We ran PBE0-1/3 on the point defect Tl_K⁰ in KTl2TaSe4 (No. 121) (32-atom cell) and found that its calculated largest eigenvalue gap in the neighborhood of the Fermi level is 4.046 eV and its calculated HOMO-LUMO gap is 4.046 eV.
We ran sX-LDA on the point defect Sn_Pb (next to 2 S and 4 Te) in Pb6SSeTe4 (No. 1) (1 in 18) and found that its calculated largest eigenvalue gap in the neighborhood of the Fermi level is 0.835 eV and its calculated HOMO-LUMO gap is 0.835 eV.
We ran HSE06 hybrid DFT on AgC2N2H4S (No. 2) and found that its calculated largest eigenvalue gap in the neighborhood of the Fermi level is 4.146 eV and its calculated HOMO-LUMO gap is 4.146 eV.
When the point defect Hg_Zn in ordered Mg0.25Cd0.25Zn0.5S (No. 121) (1 in 8) is calculated with DFT-LDA, the calculated largest eigenvalue gap in the neighborhood of the Fermi level is 1.605 eV and the calculated HOMO-LUMO gap is 1.605 eV.
When a 2D sheet of WSTe is calculated with HISS, the calculated largest eigenvalue gap in the neighborhood of the Fermi level is 1.868 eV and the calculated HOMO-LUMO gap is 1.868 eV.
When a neutral Ga-on-Cr antisite in MgCrGaS4 (Imma) (28-atom cell) is calculated with GW (G0W0@r2SCAN), the calculated largest eigenvalue gap in the neighborhood of the Fermi level is 1.934 eV and the calculated HOMO-LUMO gap is 1.934 eV.
When thortveitite (Sc2Si2O7) (No. 12) is calculated with DD-RSH-CAM, the calculated largest eigenvalue gap in the neighborhood of the Fermi level is 8.633 eV and the calculated HOMO-LUMO gap is 8.633 eV.
We ran r2SCAN meta-GGA on the point defect C_N (5-fold site) in Mg3N2 (No. 194) (1 in 28) and found that its calculated largest eigenvalue gap in the neighborhood of the Fermi level is 1.038 eV and its calculated HOMO-LUMO gap is 0.000 eV. In experiments on undoped Mg3N2 (Ia-3), the band gap is 2.8 eV.
When NaTbS2 (No. 166) is calculated with revPBE0 (remark: doubtful), the calculated largest eigenvalue gap in the neighborhood of the Fermi level is 3.744 eV.
We ran HSE06 hybrid DFT on ordered Cd0.5Hg0.25Zn0.25S (No. 115) and found that its calculated largest eigenvalue gap in the neighborhood of the Fermi level is 1.738 eV and its calculated HOMO-LUMO gap is 1.738 eV.
We ran PBEsol+D3(BJ) on the point defect Ba_K (site 2 of 2) in CsK2InCl6 (No. 146) (1 in 6) and found that its calculated largest eigenvalue gap in the neighborhood of the Fermi level is 2.400 eV and its calculated HOMO-LUMO gap is 0.328 eV.
When Pt substituting for Ag in chalcopyrite AgAlS2 (I-42d) (1 in 8) is calculated with RS-DDH (remark: doubtful), the calculated largest eigenvalue gap in the neighborhood of the Fermi level is 1.776 eV. In experiments on undoped AgAlS2 (chalcopyrite, I-42d), the band gap is 3.13 eV.